gallium nitride GaN, -2% uniaxial strain along [0001]; HSE06@PBE; theoretical electronic band gap 3.26 eV; vs experimental value: unstrained GaN (wurtzite, P63mc): band gap = 3.4 eV (optical)
high-temperature clinoenstatite (MgSiO3) (space group No. 15), +0.75% biaxial strain in the (001) plane; PBE; theoretical electronic band gap 4.55 eV; vs experimental value: unstrained MgSiO3 (enstatite, Pbca): band gap = 8.8 eV (300 K, normal-incidence specular reflectance)
silver niobium oxide Ag2Nb4O11 (space group No. 12); SevenNet-0+D3(BJ) (machine-learned potential); lowest optical-branch frequency at the BZ center (negative for an imaginary mode) 39.06 cm-1
yttrium aluminum nitride Y3Al5N8 (space group No. 35); TPSS; average electron effective mass 0.41 m₀
Mg3ZnO4 (space group Pm-3m), +1.6% biaxial strain in the (001) plane; PBE (remark: without LO-TO splitting); highest-frequency Γ mode without LO–TO splitting 520 cm-1
YNi2B2C (space group No. 139), at 3 GPa; PBE; electronic density of states near the Fermi level (within about 0.2 eV) 0.467 states/eV per atom; free-carrier plasma energy averaged over all directions 4.560 eV; Drude plasma frequency for light polarized in the basal plane 4.777 eV; intraband plasma energy for polarisation parallel to the c axis 4.094 eV; orientationally averaged ρλ figure of merit 10.20 10⁻¹⁶ Ω m²; basal-plane ρλ 9.324 10⁻¹⁶ Ω m²; vs experimental value: YNi2B2C (I4/mmm) at ambient pressure: plasma energy = 4.25 eV (reflectance and EELS), plasma energy = 4.25 eV (by reflectance and electron energy loss)
B2 CoFe (space group No. 221); AM05; electronic density of states near the Fermi level (within about 0.2 eV) 0.766 states/eV per atom; Fermi-surface average of vF 3.650 10⁵ m/s; spin polarization near the Fermi level -58.12 %; highest spin moment of any atom 2.709 μ_B; vs experimental value: ordered moment = 3.05 μB (ordered CsCl type, for Fe, approximate)
W4SeS7 (space group No. 160), -1% biaxial strain in the (0001) plane; PBE+D3(BJ); relative change in the (0001) interplanar spacing 0.523 %
Te-I; r2SCAN+D3(BJ) (remark: doubtful: the gap is so narrow that the bands may be inverted); hole effective mass mh* harmonically averaged over directions 0.120 m₀; vs experimental value: hole mass = 0.19 m_e
cesium chromium chloride CsCrCl3 (space group No. 194); LDA; net magnetization 0.80 Bohr magnetons per atom
half-Heusler YPtBi; PBE; mean atomic volume 25.6 Å3/atom
manganese nickel germanide MnNi3Ge2 (space group No. 62); PBE; unit-cell edge length a 6.109 Å; b 3.559 Å; lattice parameter c 13.99 Å
SiGe5N8 (space group No. 6), -3% biaxial strain in the (001) plane; HSE06@PBE; theoretical smallest valence-to-conduction band gap at the same k-point 4.257 eV
KSrCO3F (space group No. 187), +1.5% uniaxial strain along [0001], other dimensions held; PBE; energy relative to the unstrained structure 1.027 meV per atom; σ_uniaxial (tensile > 0) 1.258 GPa
PbSiC2 (space group P3m1), -1.5% biaxial strain in the (10-10) plane; HSE06@PBE; theoretical electronic band gap 1.46 eV
intermetallic TaMo (space group No. 166), +4.5% biaxial strain in the (0001) plane; rev-vdW-DF2; electronic density of states near the Fermi level (within about 0.2 eV) 0.844 states/eV per atom; energy relative to the unstrained structure 67.43 meV per atom; average in-plane stress (tensile positive) 14.42 GPa
intermetallic FeCoPdRh (space group No. 47), on the lattice of FeCoPdNi; vdW-DF-cx; theoretical electronic band gap 0.00 eV
Hf4Al2CN (space group P-3m1), +1% biaxial strain in the (0001) plane; PBE; electronic density of states near the Fermi level (within about 0.2 eV) 0.354 states/eV per atom
HfSi2O6 (space group No. 21), +3% shear strain between [001] and [100]; PBE; energy relative to the unstrained structure 0.947 meV per atom; shear stress component 0.629 GPa
intermetallic CoAg (space group No. 166), at 12 GPa; PBE; unit-cell edge length a 2.655 Å; lattice parameter c 13.24 Å; calculated density 10.28 g/cm^3; mean distance to the closest neighbouring atom 2.655 Å
Li2GeTeO6 (space group No. 146), +2% biaxial strain in the (0001) plane; PBE; mean atomic volume 10.1 Å3/atom
strontium titanium lead oxide Sr2TiPbO6 (space group No. 87); SevenNet-l3i5 (machine-learned potential); formation energy from the elements -2.40 eV atom⁻¹
GaB5N3P3 (space group No. 156); LDA; mean atomic volume 9.5 Å3/atom
GeC (space group No. 187); PBE; Fermi-surface average of vF 9.883 10⁵ m/s; energy per atom referenced to the Cm structure 837.9 meV per atom
Hf2Zr2C3N (space group No. 166); PET-OMat-S (machine-learned potential); K0 230 GPa
4H-ZnS, started as P63mc; PBEsol; mean atomic volume 19.2 Å3/atom; vs experimental value: volume = 19.81 Å³/atom (4-layer polytype, diffraction)
titanium oxide TiO2 (space group No. 137); PET-MAD-S 1.6 (machine-learned potential); mean atomic volume 9.9 Å3/atom; vs experimental value: TiO2 (P42/mnm): volume = 10.40 Å³/atom (diffraction)
barium titanium tin oxide Ba2TiSnO6 (space group No. 38), +2.4% uniaxial strain along [100]; PET-OMat-S (machine-learned potential); mean atomic volume 14.3 Å3/atom
intermetallic TiV2 (space group No. 227), +1.5% uniaxial strain along [111], other dimensions held; optB88-vdW; electronic density of states near the Fermi level (within about 0.2 eV) 2.595 states/eV per atom
D022 MoAl3; MACE-MPA-0 (machine-learned potential); elastic modulus C44 113.1 GPa; polycrystalline Poisson's ratio ν (Hill average) 0.271
half-Heusler TiNiGe (space group No. 216); rSCAN; G_VRH 94.61 GPa; Young's modulus E in the Hill approximation 237.5 GPa; elastic modulus C11 270.7 GPa; elastic modulus C12 107.3 GPa; elastic modulus C44 104.3 GPa
rubidium iodide RbI, freestanding sheet; r2SCAN; electron affinity χ 1.16 eV